DFT results

We ran vdW-DF2 on half-Heusler titanium cobalt antimonide (#216) and found that its calculated smallest valence-to-conduction band separation at the same k-point is 1.53 eV.

We ran HSEsol on beta-lead difluoride and found that its optical permittivity ε_opt is 3.10. Measurements on it find an electronic permittivity of 2.9 (fluorite, approximate value).

We ran LAK on Rh2Si (#62) and found that its net magnetization is 0.00 μB/atom.

We ran SCAN on C15 LaPt2 (Fd-3m) and found that its formation energy from the elements is -1.27 eV per atom.

We ran RPBE on pyrite-type SiAs2 (Pa-3) and found that its a is 6.145 Å. In the lab, SiAs2 (Pa-3) shows a = 6.023 Å (diffraction).

When calcite-type ferric borate is calculated with r2SCAN+rVV10, the formation energy from the elements is -2.16 eV per atom.

We ran optB88-vdW on LiIn (Fd-3m) and found that its a is 6.878 Å. In experiments on it, a = 6.786 Å (NaTl type, 300 K).

When sodium trititanate (#11) is calculated with revTPSS, the calculated energy band gap is 3.26 eV. In the lab, it shows an optical gap of 3.7 eV (pristine, undoped, UV-vis diffuse reflectance).

When Heusler InMnNi2 is calculated with optB86b-vdW, the volume per atom is 13.5 A^3/atom. Experimentally, it has a volume of 13.96 Å³/atom (diffraction).

We ran G0W0 and the Bethe-Salpeter equation, for the lowest exciton, which may be dark or indirect on rock-salt lithium chloride (#225) (at the r²SCAN equilibrium geometry) and found that its calculated Eg (optical) is 8.61 eV. As measured, it has a band gap of 9.4 eV (rock salt, mostly low-temperature values).

We ran r2SCAN+U, Reuss's bound at 300 K on gamma-nickel(II) orthosilicate and found that its incompressibility is 216 GPa. As measured, it has a bulk modulus of 227 GPa (single crystal, single-crystal X-ray diffraction in a diamond cell).

We ran PBE0 on zirconium disilicide (#63) and found that its a is 3.684 Å, its unit cell dimension b is 14.754 Å and its lattice constant c is 3.647 Å. Experiment gives it a = 3.698, b = 14.761, c = 3.665 Å (X-ray powder diffraction, on the paper's own axes).

We ran PBE+U on wolframite-type magnesium tungsten oxide and found that its highest zone-center phonon frequency with LO-TO splitting is 885 cm^-1.

We ran vdW-DF3-opt2 on sursassite (Mn2Al3Si3O14H3) and found that its formation energy from the elements is -2.48 eV per atom.

When CdIn2S4 (Fd-3m) (on the r2SCAN structure) is calculated with G0W0@r2SCAN, the calculated energy band gap is 2.34 eV. When it is measured, the band gap is 2.3 eV (thiospinel, powder, UV-vis/NIR diffuse reflectance).

We ran LAK on macedonite (lead titanium oxide) and found that its a is 3.850 Å and its lattice constant c is 4.748 Å. In experiments on PbTiO3 (P4mm), a = 3.896, c = 4.144 Å (tetragonal perovskite, 298 K).

When stibnite antimony(III) sulfide (#62) (geometry: r2SCAN-rVV10) is calculated with RPA, the formation energy from the elements is -0.31 eV per atom. Experiment gives it a formation enthalpy of -151.4 kJ/mol, or -0.3138 eV/atom (stibnite, 298.15 K).

When YAl2 (Fd-3m) is calculated with r2SCAN+D4, the a is 7.831 Å. In experiments on it, a = 7.863 Å (powder XRD).

When B1 barium selenide (geometry: r2SCAN-rVV10) is calculated with r2SCAN with spin-orbit coupling, by independent particles and with the shift to HSE06's gap, at long wavelengths, the refractive index n is 2.18 and the birefringence is 0.000. In experiments on it, the refractive index is 2.268 (B1, at 589 nm).

We ran r2SCAN+rVV10 on D022 titanium trialuminide and found that its formation energy from the elements is -0.43 eV per atom. As measured, it has a formation enthalpy of -146.44 kJ/mol (298 K).

We ran vdW-DF3-opt2 on AlLiSi2O6 (#15) and found that its a is 9.548 Å, its unit cell dimension b is 8.400 Å, its lattice constant c is 5.244 Å and its β is 110.45 °. In the lab, it shows a = 5.22, b = 8.395, c = 9.099 Å (monoclinic pyroxene (alpha-spodumene), single crystal, 294 K, I2/a setting, single-crystal X-ray diffraction, on the paper's own axes).

We ran revPBE+D3 on Hg2Pt (#123) and found that its volume per atom is 21.9 A^3/atom. When it is measured, the volume is 21.33 Å³/atom (diffraction).

We ran LAK on rhombohedral lanthanum aluminum oxide and found that its incompressibility is 196 GPa. Experimentally, it has a bulk modulus of 195.8 GPa (average of Carpenter et al.'s measured elastic constants).

We ran LC-ωPBE on spinel ZnFe2O4 (Fd-3m) (on the r2SCAN+U structure) and found that its calculated energy band gap is 8.11 eV. When it is measured, the optical gap is 1.9 eV (spinel, bulk).

We ran HSE06, corrected for spin-orbit coupling on USi2 (I41/amd) and found that its formation energy from the elements is -0.61 eV per atom. Experiment gives it a formation enthalpy of -129.7 kJ/mol (tetragonal, 298 K).

When rock-salt yttrium mononitride (at the r²SCAN equilibrium geometry) is calculated with r2SCANh, the calculated smallest valence-to-conduction band separation at the same k-point is 1.57 eV. Experimentally, YN (Fm-3m) has a smallest direct gap of 1.45 eV (powder, optical absorption edge).

When A-type cerous oxide is calculated with r2SCAN0, the calculated smallest valence-to-conduction band separation at the same k-point is 4.11 eV. Experimentally, it has a band gap of 2.4 eV.

When layered VLiO2 (#166) is calculated with MS2, the longitudinal velocity of sound is 7.50 km s⁻¹, the transverse sound velocity is 4.38 km s⁻¹ and the ΘD is 693 K.

We ran PBE+D3 on C15 NbCr2 (Fd-3m) and found that its a is 6.878 Å. As measured, it has a = 6.99 Å (MgCu2 type).

We ran r2SCAN, harmonic on orthorhombic aluminum tungstate and found that its highest zone-center phonon frequency with LO-TO splitting is 1059 cm^-1.

We ran SCAN on KSbSe2 (#2) and found that its calculated smallest valence-to-conduction band separation at the same k-point is 1.64 eV.

We ran revPBE on antifluorite magnesium plumbide and found that its modulus of elasticity in shear (isotropic) is 21.8 GPa, its orientation-averaged Young's modulus is 53.5 GPa, its aggregate Poisson's ratio is 0.228, its C11 is 56.8 GPa, its C12 is 20.8 GPa and its C13 is 20.8 GPa. Experimentally, Mg2Pb (Fm-3m) has a shear modulus of 28.4 GPa (Voigt average from measured stiffnesses), a Young's modulus of 68.2 GPa, a Poisson's ratio of 0.21, a C11 of 71.7 GPa and a C12 of 22.1 GPa.